Calculated properties

SrLa2TiO6 in R-3, constrained to the SrLa2SnO6 lattice / r2SCAN / hole mass (harmonic mean over directions): 1.645 m_e / shear modulus (Hill average): 48.16 GPa / Young's modulus (Hill average): 119.9 GPa / elastic constant C11: 177.7 GPa / elastic constant C12: 61.93 GPa
K3BiAs6Se12 in P-3, -1% uniaxial strain parallel to [1-100] / r2SCAN (remark: doubtful) / hole mass (harmonic mean over directions): 1.330 m_e
Cu2In in C2/m / AM05 / formation energy: 0.1 eV/atom [experiment: Cu2In (η, P63/mmc): formation enthalpy -24 kJ/mol]
lanthanum yttriate (LaYO3) in Imma, (100) plane strained biaxially by +2% / PBEsol / electron effective mass: 0.65 m_e
Sr4PbO5 in I4/mmm / HSE06 / calculated band gap: 1.6 eV
PtSbSe in Pmn2_1 / PBEsol / formation energy: -0.4 eV/atom
TiRhPtCu in Pmmm, at 3 GPa / HISS / volume: 13 Å³/atom
chalcopyrite cadmium silicon diarsenide / MS1 / calculated band gap: 1.1 eV [experiment: band gap 1.51 eV (chalcopyrite)]
Ga3Se3S in R-3m / PBEsol / formation energy: -0.5 eV/atom
Ba2ScBiN6 in P4/mmm, under uniaxial strain of +2.4% in the [110] direction, other dimensions fixed / r2SCAN / mean distance to the nearest neighbour: 2.340 Å / shortest distance from Sc to its first shell of neighbours: 2.127 Å / longest distance from Sc to its first shell of neighbours: 2.196 Å
RuPt3Al4 in P4/mmm / PBEsol / formation energy: -0.9 eV/atom
Pt3In2 in P6_3/mmc, under uniaxial strain of -3% in the [1-100] direction, other dimensions fixed / r2SCAN / mean distance to the nearest neighbour: 2.729 Å / shortest distance from In to its first shell of neighbours: 2.723 Å / longest distance from In to its first shell of neighbours: 2.909 Å
Fe3Co4Sn2 in P-3m1, constrained to the Fe3Co4Ge2 lattice / LDA / magnetic moment: 1.3 μB/atom
Pt4Ag3Sn in I4/mmm, (110) plane strained biaxially by -2.4% / PET-OMAD-S (machine-learned potential) / volume: 16 Å³/atom
B2 rhodium aluminide in Pm-3m, (110) plane strained biaxially by +2% / LDA / density of states within about 0.2 eV of the Fermi level: 0.342 states/eV per atom / mean Fermi velocity: 4.978 10⁵ m/s
zirconium orthogermanate (ZrGeO4) in P4/nbm, (001) plane strained biaxially by -1% / PET-OMAD-S (machine-learned potential) / volume: 10 Å³/atom [experiment: unstrained ZrGeO4 (I41/a): volume 10.41 Å³/atom (diffraction)]